Ag (Fm3̄m, cubic)
functional: PBEsol
electronic DOS in a window of about ±0.4 eV centered on the Fermi energy: 0.296 states/eV per atom
isotropically averaged Drude plasma energy: 9.058 eV
direction-averaged ρλ: 8.703 10⁻¹⁶ Ω m²
experiment: plasma energy = 8.9 eV (Drude fit to optical data)

WC-type MoN, (112̄0) face, 4.3 Å slab
functional: r²SCAN
electronic DOS in a window of about ±0.2 eV centered on the Fermi energy: 0.695 states/eV per atom

AgCu (P3m1, trigonal), (112̄0) face, 4.1 Å slab
functional: LDA
remark: doubtful: it includes the strain energy of another functional's geometry
specific surface energy: 1.5 J/m2

Ta₃MoWC₅ (Imm2, orthorhombic)
functional: r²SCAN
electronic DOS in a window of about ±0.4 eV centered on the Fermi energy: 0.405 states/eV per atom

Ge5SiC2 (P3m1), (11-20) surface, 5.4 Å film
functional: PBE
remark: doubtful: it includes the strain energy of another functional's geometry
specific surface energy: 0.6 J/m2

B2 ZrRu (Pm3̄m, cubic), neutral H at an interstitial site, Zr-rich environment, 32 atoms per supercell
functional: PET-OMat-S (machine-learned potential)
energy of formation: 0.0 eV

ZrS₂, neutral missing Zr atom in a sheet, 36 atoms per supercell
functional: PW91
remark: doubtful
CBM depth below vacuum: 5.1 eV

RbNaTiO₃ (C2/c, monoclinic)
functional: MACE-MPA-0 (machine-learned potential)
atomic volume: 16 Å³/atom

ordered ZnS₀.₈Se₀.₂ (R3m, rhombohedral), (112̄0) face, 5.7 Å slab
functional: optB88-vdW
remark: doubtful: it includes the strain energy of another functional's geometry
specific surface energy: 0.6 J/m2

InBP₂, (112̄0)-oriented film, slab thickness of about 7 Å, indexed in the ordered cell, P atoms nearest the surface replaced with N
functional: PBE
CBM depth below vacuum: 3.8 eV

SnSiO4 (Pmn21)
functional: PBEsol+D3(BJ)
remark: doubtful: it includes the strain energy of another functional's geometry
formation energy: -2.2 eV/atom

NiAsSe (P2₁3, cubic), P substitutional on As, 1/8 substitution
functional: PBE
electronic DOS in a window of about ±0.4 eV centered on the Fermi energy: 0.501 states/eV per atom

Cu (Fm-3m)
functional: RPBE
remark: doubtful
electronic DOS in a window of about ±0.4 eV centered on the Fermi energy: 0.284 states/eV per atom

Al₂Te₃ (R3, rhombohedral), neutral missing Te atom (site 1 of 4), 30 atoms per supercell
functional: HSE06@PBE
computed widest DOS gap near the Fermi level EF: 1.330 eV
computed E_gap (HOMO-LUMO): 1.330 eV
experiment: undoped Al2Te3 (phase not stated): band gap = 2.5 eV

ordered Zr₀.₅Ti₀.₅Si, (010)-oriented film, slab thickness of about 14 Å, indexed in the ordered cell, Zr atoms nearest the surface replaced with Ta
functional: PBEsol
electron work function: 3.6 eV

CsNiCl3-type CsCdBr₃, (101̄0) face, 13.2 Å slab
functional: PBEsol
CBM depth below vacuum: 2.7 eV